Simulation summary

* Na3Fe2CuAs3 (Cmme): r2SCAN E_f -0.4 eV atom⁻¹
* Ba₂Tb₂(CN₂)₅ (#63): r2SCAN+rVV10 volume per atom 19 Å3/atom
* FeRhS₄ (#14): r2SCAN ρ 5.54 g cm⁻³, E_compound − E_competing phases 64 meV/atom, cohesive energy 4.13 eV atom⁻¹, N(EF) 0.47 per eV per atom
* alpha-MgCl₂: r2SCAN+rVV10 E_f -2.2 eV atom⁻¹ [measured: formation enthalpy -153.28 kcal/mol (chloromagnesite)]
* LaVO₂N (#33): r2SCAN ρ 6.47 g cm⁻³, cohesive energy 6.45 eV atom⁻¹
* La₅Cr₃Tc₃O₁₈ (#1): r2SCAN net magnetization 0.0 μB per atom
* ThCuSn (P63/mmc): r2SCAN compression modulus 98 GPa
* PdTe2 (P-3m1): the RPA on formation and cohesion (on PBEsol's orbitals) formation energy in the random phase approximation -0.34 eV atom⁻¹, RPA atomization energy per atom 2.95 eV atom⁻¹ [measured: formation enthalpy -75.75 kJ/mol, or -0.2617 eV/atom (298.15 K, solution calorimetry)]
* TaP₂ (#36): r2SCAN volume per atom 16 Å3/atom
* MnFe₂O₄ (#160): HSE06 Eg (HSE06) 1.40 eV [measured: MnFe2O4 (Fd-3m): band gap 1.5 eV (nanostructure, 6 nm, diffuse reflectance)]
* NaMgF₃ (#62): r2SCAN0 calculated band gap Eg 10.9 eV
* Na₂CaZn₃As₄ (#11): r2SCAN+rVV10 net magnetization 0.0 μB per atom
* Fe₄MoO₈ (#186): r2SCAN+U maximum atomic magnetic moment μ_max 3.88 μB, magnetisation μ0M 0.64 T, lowest energy among non-FM spin configurations, referenced to FM -66 meV per magnetic atom
* Sr₂SmAlO₅ (#69): HSE06 (remark: 4f levels left out) calculated band gap Eg 5.0 eV
* AgRuO₃ (#227): r2SCAN E_f -0.8 eV atom⁻¹
* Ca2Mn3O8 (C2/m): r2SCAN+rVV10 net magnetization 0.0 μB per atom
* RbPS3 (R3m): r2SCAN volume per atom 31 Å3/atom
* Sr₂CrVO₆ (#225), element: Cr: PBEsol+U+V (U and V by linear response) highest PBEsol+U+V on-site magnetic moment 2.39 μB
* ZrVGe (#129): PBE ρ 6.99 g cm⁻³, E_compound − E_competing phases -68 meV/atom, cohesive energy 5.78 eV atom⁻¹, N(EF) 0.46 per eV per atom
* Ra₂NiCoO₆ (#166): r2SCAN ρ 8.33 g cm⁻³, E_compound − E_competing phases 112 meV/atom, cohesive energy 4.77 eV atom⁻¹, N(EF) 0.12 per eV per atom
* Ca₂FeO₄ (#14): r2SCAN+U calculated minimum direct energy gap 0.53 eV
* Sr₂CrO₃ (#71): r2SCAN+U+rVV10 volume per atom 15 Å3/atom
* Ru₃B₂ (#194): r2SCAN E_f -0.1 eV atom⁻¹
* RbNaCrO₄ (#82): r2SCAN net magnetization 0.0 μB per atom